Compound	Symmetry	Theory	Result	observed
monoclinic TiZnLa2O6	P21/c, No. 14	r2SCAN	volume per atom 12.4 A^3/atom	volume = 12.33 Å³/atom (diffraction)
CsDyS2	P63/mmc	r2SCAN	ρ 5.15 g/cc; energy relative to the most stable decomposition products -141 meV per atom	-